Computed values

9R-ZnS | GGA-PBEsol (remark: without LO-TO splitting) | highest zone-center phonon frequency 337 cm⁻¹ [experiment: ZnS (F-43m): highest zone-centre phonon = 277 cm⁻¹ (Raman scattering at room temperature)]
Al1 B1 Ga2 Sb4 (space group P3m1, No. 156), (0001) biaxial strain, ε = +2% | GGA-PBEsol (remark: without LO-TO splitting) | highest zone-center phonon frequency 514 cm⁻¹
Mg-La-Y compound MgLa2Y (space group P4/mmm, No. 123) | HSEsol (remark: without LO-TO splitting) | highest zone-center phonon frequency 189 cm⁻¹
yttrium aluminum gallium nitride YAl2GaN4 (space group Pm, No. 6) | r2SCAN meta-GGA (remark: without LO-TO splitting) | highest zone-center phonon frequency 754 cm⁻¹
Cu1 In1 S1 Se1 (space group I212121, No. 24), ε_[001] = -1.5%, uniaxial | GGA-PBEsol (remark: without LO-TO splitting) | highest zone-center phonon frequency 299 cm⁻¹
Si (space group Pbam, No. 55) | r2SCAN meta-GGA (remark: without LO-TO splitting) | highest zone-center phonon frequency 533 cm⁻¹ [experiment: Si (diamond cubic, Fd-3m): highest zone-centre phonon = 520 cm⁻¹ (single crystal, micro-Raman)]
Pd-Al compound PdAl2 (space group Fm-3m, No. 225), applied [110]–[001] shear of +6.75% | PET-MAD-S 1.6 (machine-learned potential) (remark: without LO-TO splitting) | highest zone-center phonon frequency 279 cm⁻¹
scandium gallium aluminum nitride Sc2GaAl2N5 (space group I-4m2, No. 119), lattice parameters set to In2GaAl2N5 values | GGA-PBEsol (remark: without LO-TO splitting) | highest zone-center phonon frequency 724 cm⁻¹
hexagonal BN, (0001) biaxial strain, ε = +2.4% | rev-vdW-DF2 (remark: without LO-TO splitting) | highest zone-center phonon frequency 1216 cm⁻¹ [experiment: unstrained BN (hexagonal, AA' stacking, P63/mmc): highest zone-centre phonon = 1367 cm⁻¹ (infrared spectroscopy)]
Nb-V-Au compound NbVAu2 (space group P4/mmm, No. 123) | optB88-vdW (remark: without LO-TO splitting) | highest zone-center phonon frequency 198 cm⁻¹
LuSbO4 (space group I41/a) | vdW-DF2 (remark: without LO-TO splitting) | highest zone-center phonon frequency 664 cm⁻¹
Br3 Cl1 O1 Tl1 V1 (space group P1, No. 1) | rVV10 (remark: without LO-TO splitting) | highest zone-center phonon frequency 874 cm⁻¹